Computed values

r²SCAN predicts that ScIrSb [Pnma] has a volume of 19 Å³/atom.

HSE06+D3 gives AgNbO(SeO3)2 [Cmcm, #63] a volume of 14 Å³/atom. As measured, AgNbO(SeO3)2 (Cmcm) has a volume of 14.10 Å³/atom (293 K, diffraction).

r²SCAN gives beta-lithium phosphate a volume of 10 Å³/atom. Experimentally, Li3PO4 (Pmn21) has a volume of 9.72 Å³/atom (diffraction).

r²SCAN gives ErNiGe3 [Cmmm, #65] a volume of 18 Å³/atom.

r²SCAN gives ScIrB4 [Cmmm, #65] a volume of 10 Å³/atom.

r2SCAN+rVV10 predicts that TlCuHfSe3 [Cmcm, #63] has a volume of 23 Å³/atom.

r²SCAN gives CaCN2 [R-3m] a volume of 14 Å³/atom. Experiment gives CaCN2 (R-3m) a volume of 14.54 Å³/atom (diffraction).

r²SCAN predicts that Rh2Pt2Au [I4/mmm, #139] has a volume of 15 Å³/atom.